First-principles data

Calculations on Ca3N2 (space group C2/m) with HSEsol yield a volume of 17 Å³ per atom.
Measurements on NaCdPO4 (Pna21) find a volume of 12.71 Å³/atom (diffraction). Calculations on NaCdPO4 (space group I-4) with LDA yield a volume of 15 Å³ per atom.
Calculations on Cd4S2SeTe (space group R3m) (uniaxial strain ∥ [1-100]: +0.75%) with PBEsol yield a volume of 28 Å³ per atom.
With HSE06, we obtain for YbNi4Cd (space group F-43m) (ε_biax = -3% in the (111) plane) a volume of 14 Å³ per atom.
As measured, SiBr4 (P21/c) has a volume of 33.91 Å³/atom (147 K, diffraction). Calculations on SiBr4 (space group I-42m) with rev-vdW-DF2 yield a volume of 33 Å³ per atom.
Calculations on YGe2 (space group P6/mmm) with PBEsol yield a volume of 21 Å³ per atom.
Measurements on CuInTe2 (I-42d) find a volume of 29.33 Å³/atom (diffraction). With PBEsol+D3, we obtain for chalcopyrite CuInTe2 a volume of 29 Å³ per atom.
With LDA, we obtain for KRb3SeTe (space group R3m) a volume of 42 Å³ per atom.
Experiment gives ZrSi2 (Cmcm) a volume of 16.79 Å³/atom (diffraction). With PET-OMAD-S (machine-learned potential), we obtain for ZrSi2 (space group Cmcm) a volume of 16 Å³ per atom.
Calculations on TaVPt6 (space group Cmmm) (ε_biax = +1.6% in the (001) plane) with r2SCAN yield a volume of 16 Å³ per atom.
With LDA, we obtain for YOs (space group P63/mmc) a volume of 22 Å³ per atom.
Calculations on ZrTi2C (space group C2/m) with MS-PBEl yield a volume of 16 Å³ per atom.
Calculations on Na3AlGa2O6 (space group C2/m) with CAM-B3LYP yield a volume of 10 Å³ per atom.
With r2SCAN, we obtain for CdZn3S2Se2 (space group Pm) a volume of 23 Å³ per atom.
With TM, we obtain for ZrHfRu2 (space group P4/mmm) a volume of 17 Å³ per atom.
With PBEsol, we obtain for Hf2NbPt (space group Fm-3m) a volume of 18 Å³ per atom.
Calculations on Ba2BO3Br (space group P-3m1) with HISS+SOC yield a volume of 21 Å³ per atom.
With r2SCAN, we obtain for BaAu2O2 (space group I41/amd) a volume of 19 Å³ per atom.
Calculations on VMo2Mn (space group F-43m) with MS2 yield a volume of 14 Å³ per atom.
Calculations on CdSnSiO5 (space group C2/c) (under 16 GPa) with r2SCAN yield a volume of 11 Å³ per atom.
Calculations on PdPtSn2S8 (space group P-1) with HSE06+D3(BJ) yield a volume of 20 Å³ per atom.
Calculations on CdB2PbO6 (space group R-3) with PBEsol yield a volume of 11 Å³ per atom.
With PBEsol, we obtain for Al3NPAs (space group Imm2) (under 2.5 GPa) a volume of 17 Å³ per atom.
Calculations on FeNi3Al4 (space group P4/mmm) with HSE06 yield a volume of 12 Å³ per atom.
With PBEsol, we obtain for YbLuCo4 (space group I-4m2) (remark: doubtful) a volume of 14 Å³ per atom.
With PET-OMat-S (machine-learned potential), we obtain for LaYInZn (space group F-43m) a volume of 27 Å³ per atom.
With LDA, we obtain for Ti2ZrS4Se2 (space group P3m1) a volume of 19 Å³ per atom.
Calculations on Ta2NbRu (space group P4/mmm) with rev-vdW-DF2 yield a volume of 17 Å³ per atom.
Calculations on InSiS3 (space group P-31m) (+1% biaxial strain in the (0001) plane) with vdW-DF3-opt2 yield a volume of 22 Å³ per atom.
Calculations on SnPtS2Se2 (space group C2/m) (+0.8% uniaxial strain along [001]) with r²SCAN+D3(BJ) yield a volume of 23 Å³ per atom.
With r2SCAN, we obtain for CaPbF6 (space group R-3) (remark: doubtful: two programs disagree under PBEsol) a volume of 17 Å³ per atom.
Calculations on ZrSeS (space group Cm) with r²SCAN+rVV10 yield a volume of 25 Å³ per atom.